Computed values

Sr4Cd (Pm-3m)
functional: WC
mean atomic volume: 46.2 Å3/atom

CuAlCOCl4 (P-1), -1% uniaxial strain along [100]
functional: r2SCAN+D3(BJ)
mean atomic volume: 22.8 Å3/atom
observed: unstrained CuAlCOCl4 (P-1): volume = 24.41 Å³/atom (298 K, diffraction)

hexagonal CSi3 (P-6m2)
functional: LDA
density of electronic states g(E) within roughly 0.2 eV on either side of the Fermi level: 0.237 states/eV per atom

Hf2SiAsTe2 (P-4m2)
functional: rVV10
density of electronic states g(E) within roughly 0.4 eV on either side of the Fermi level: 0.255 states/eV per atom